Simulation summary

Task: estimate the GGA-PBEsol result for monoclinic In5GaSb6 in Pm, no. 6.
Answer: mean atomic volume 33.7 Å³ per atom

Q: What does PET-MAD-S 1.6 (machine-learned potential) give for B2 ScPt in Pm-3m?
A: The mean atomic volume is 17.7 Å³ per atom.
In experiments on it, the volume is 17.45 Å³/atom (diffraction).

Q: What does rigid-ion Morse (force field) give for monoclinic ordered Mg0.25Zn0.75O in Cm, no. 8 ((100) plane strained biaxially by -2.4%)?
A: The mean atomic volume is 11.5 Å³ per atom.

Q: What does SevenNet-0 (machine-learned potential) give for trigonal strontium cerium oxide in P3m1, no. 156 ((0001) plane strained biaxially by -1.5%)?
A: The mean atomic volume is 15.5 Å³ per atom.

Task: estimate the vdW-DF-cx result for rhombohedral indium(II) sulfide in R3m, no. 160 (at p = 1.5 GPa).
Answer: mean atomic volume 25.2 Å³ per atom
Measurements on InS (Pnnm) at ambient pressure find a volume of 23.29 Å³/atom (diffraction).

Q: What does LDA give for GeSiC in P3m1?
A: The mean atomic volume is 15.3 Å³ per atom.

Task: estimate the Stillinger-Weber (force field) result for CdZn2S3 in P3m1.
Answer: mean atomic volume 21.4 Å³ per atom

Q: What does PBEsol+D3 give for SrCaS2 in P4/mmm?
A: The mean atomic volume is 24.2 Å³ per atom.